Task: estimate the r2SCAN+D3(BJ) result for BiSbSeTe₂ (space group Imm2, orthorhombic).
Answer: N(E) within ~0.2 eV of E_F 0.618 states/eV per atom

Q: What does DFT (PBEsol) give for ordered Zn₀.₂₅Hg₀.₇₅S₀.₇₅Te₀.₂₅ (space group Pmm2, orthorhombic)?
A: The N(E) within ~0.2 eV of E_F is 0.395 states/eV per atom.

Q: What does DFT (PBE) give for Pb₂MgFeO₄ (space group Pmmm, orthorhombic)?
A: The N(E) within ~0.2 eV of E_F is 0.237 states/eV per atom, the degree of spin polarisation around E_F is -46.10 % and the highest spin moment of any atom is 2.941 Bohr magnetons.

Q: What does DFT (LDA) give for HfMoN₂ (space group P-6m2, hexagonal) (+0.8% uniaxial strain along [1-100])?
A: The N(E) within ~0.2 eV of E_F is 0.431 states/eV per atom.

Task: estimate the AM05 result for TaW (space group Cmmm, orthorhombic).
Answer: N(E) within ~0.2 eV of E_F 0.680 states/eV per atom and avg. Fermi velocity v_F 6.941 10⁵ m/s

Task: estimate the SCAN result for LiPtInPb (space group F-43m, cubic).
Answer: N(E) within ~0.2 eV of E_F 0.283 states/eV per atom and avg. Fermi velocity v_F 9.012 10⁵ m/s

Q: What does DFT (PBE) give for WTiSi₂ (space group Pmm2, orthorhombic) (+2% biaxial strain in the (001) plane, other dimensions held)?
A: The N(E) within ~0.2 eV of E_F is 0.416 states/eV per atom and the avg. Fermi velocity v_F is 5.874 10⁵ m/s.

Task: estimate the WC result for Hf2TiMoSi4 (space group Pmmm) (at 12 GPa).
Answer: N(E) within ~0.2 eV of E_F 0.597 states/eV per atom

Q: What does DFT (PBEsol) give for rock-salt ZrN (space group Fm-3m)?
A: The N(E) within ~0.2 eV of E_F is 0.324 states/eV per atom, the avg. Fermi velocity v_F is 10.42 10⁵ m/s, the VRH Young's modulus is 411.8 GPa, the stiffness matrix element C12 is 108.2 GPa and the stiffness matrix element C44 is 126.2 GPa.
When ZrN (Fm-3m) is measured, the Young's modulus is 495 GPa (fcc), the C12 is 88 GPa (rock salt) and the C44 is 138 GPa (rock salt).

Q: What does DFT (PBEsol) give for Mo₄N₃ (space group I4/mmm, tetragonal)?
A: The N(E) within ~0.2 eV of E_F is 0.885 states/eV per atom.

Q: What does TPSS give for WGeSi (space group I4mm, tetragonal) (-2% biaxial strain in the (001) plane)?
A: The N(E) within ~0.2 eV of E_F is 0.167 states/eV per atom and the avg. Fermi velocity v_F is 5.217 10⁵ m/s.

Q: What does optB88-vdW give for Ti₂NbCN₂ (space group Imm2, orthorhombic)?
A: The N(E) within ~0.2 eV of E_F is 0.388 states/eV per atom.

Q: What does DFT (PBEsol) give for ordered Ge₀.₂Si₀.₈C (space group Cm, monoclinic) (+3% biaxial strain in the (100) plane)?
A: The N(E) within ~0.2 eV of E_F is 0.119 states/eV per atom, the strain energy is 12.09 meV per atom and the half-trace of the in-plane stress tensor (compression negative) is 6.006 GPa.

Task: estimate the DFT (PBEsol) result for MnCo₂ (space group P-3m1, trigonal) (at 7.5 GPa).
Answer: N(E) within ~0.2 eV of E_F 1.476 states/eV per atom and avg. Fermi velocity v_F 2.965 10⁵ m/s

Task: estimate the r2SCAN+rVV10 result for alpha-MnS (space group Fm-3m) (remark: not the ground state).
Answer: N(E) within ~0.2 eV of E_F 0.140 states/eV per atom, degree of spin polarisation around E_F 30.01 % and highest spin moment of any atom 4.488 Bohr magnetons
Experimentally, it has an ordered moment of 5 μB (α, for Mn, low temperature, neutron diffraction).

Task: estimate the DFT (LDA) result for VPtSi (space group F-43m, cubic) (on the lattice of VCoSi).
Answer: N(E) within ~0.2 eV of E_F 0.978 states/eV per atom, avg. Fermi velocity v_F 2.534 10⁵ m/s and highest spin moment of any atom 0.000 Bohr magnetons

Q: What does GFN1-xTB (tight binding) give for CSi₇ (space group R3, rhombohedral) (-1.5% uniaxial strain along [11-20])?
A: The N(E) within ~0.2 eV of E_F is 0.152 states/eV per atom, the strain energy is 1.495 meV per atom and the σ (uniaxial, tension positive) is -1.755 GPa.

Task: estimate the DFT (PBEsol) result for Zn₃SeTe₂ (space group P-3m1, trigonal).
Answer: N(E) within ~0.2 eV of E_F 0.386 states/eV per atom

Task: estimate the DFT (PBE) result for half-Heusler MnCoSb.
Answer: N(E) within ~0.2 eV of E_F 0.590 states/eV per atom, avg. Fermi velocity v_F 3.293 10⁵ m/s, degree of spin polarisation around E_F 85.58 % and highest spin moment of any atom 3.209 Bohr magnetons

Task: estimate the WC result for cubic CoPb₂TeO₆ (remark: not the ground state).
Answer: N(E) within ~0.2 eV of E_F 0.650 states/eV per atom, degree of spin polarisation around E_F -99.53 % and highest spin moment of any atom 2.541 Bohr magnetons
In experiments on CoPb2TeO6 (monoclinic ordered double perovskite, P21/c), the ordered moment is 2.43 μB (for Co, 5 K, neutron powder diffraction).

Task: estimate the DFT (PBE) result for CoSi2 (space group P-3m1) (on the lattice of CoGe2).
Answer: N(E) within ~0.2 eV of E_F 0.703 states/eV per atom, degree of spin polarisation around E_F -19.00 % and highest spin moment of any atom 0.375 Bohr magnetons

Q: What does MS2 give for MgIrAs₂ (space group R3m, rhombohedral)?
A: The N(E) within ~0.2 eV of E_F is 0.514 states/eV per atom and the avg. Fermi velocity v_F is 4.706 10⁵ m/s.

Q: What does PW91 give for a freestanding sheet of TaS₂ (+0.8% biaxial strain in its plane)?
A: The N(E) within ~0.2 eV of E_F is 0.751 states/eV per atom.

Task: estimate the BLYP result for ordered Hf₀.₅Ti₀.₅Mo (space group P2/m, monoclinic).
Answer: N(E) within ~0.2 eV of E_F 1.126 states/eV per atom

Q: What does DFT (PBE) give for Mn₃HgSTe₃ (space group P3m1, trigonal)?
A: The N(E) within ~0.2 eV of E_F is 0.261 states/eV per atom, the degree of spin polarisation around E_F is -37.88 % and the highest spin moment of any atom is 4.823 Bohr magnetons.

Q: What does DFT (LDA) give for ordered PbGeSe₁.₅Te₁.₅ (space group Cm, monoclinic) (+1.5% uniaxial strain along [010])?
A: The N(E) within ~0.2 eV of E_F is 0.501 states/eV per atom, the strain energy is 0.803 meV per atom and the σ (uniaxial, tension positive) is 0.630 GPa.

Q: What does DFT (LDA) give for Ga₂Se₂Te (space group R-3m, rhombohedral) (on the lattice of Sb2Se2Te)?
A: The N(E) within ~0.2 eV of E_F is 0.438 states/eV per atom.

Task: estimate the DFT (PBE) result for SiGa (space group I-4m2, tetragonal).
Answer: N(E) within ~0.2 eV of E_F 0.437 states/eV per atom and avg. Fermi velocity v_F 11.44 10⁵ m/s

Task: estimate the WC result for WC-type NbN (space group P-6m2, hexagonal) (+1% uniaxial strain along [0001], other dimensions held).
Answer: N(E) within ~0.2 eV of E_F 0.113 states/eV per atom

Q: What does DFT (PBE) give for MoAg (space group Cmmm, orthorhombic) (+1.5% shear strain between [010] and [100])?
A: The N(E) within ~0.2 eV of E_F is 0.673 states/eV per atom and the avg. Fermi velocity v_F is 5.645 10⁵ m/s.

Q: What does DFT (PBEsol) give for ZrNbCrN₃ (space group Imm2, orthorhombic) (-2.25% biaxial strain in the (001) plane, other dimensions held)?
A: The N(E) within ~0.2 eV of E_F is 0.447 states/eV per atom, the degree of spin polarisation around E_F is 4.51 %, the highest spin moment of any atom is 2.131 Bohr magnetons, the strain energy is 23.61 meV per atom and the half-trace of the in-plane stress tensor (compression negative) is -16.67 GPa.

Task: estimate the DFT (PBE) result for GaAlNSb (space group Pmm2, orthorhombic).
Answer: N(E) within ~0.2 eV of E_F 0.318 states/eV per atom and avg. Fermi velocity v_F 7.411 10⁵ m/s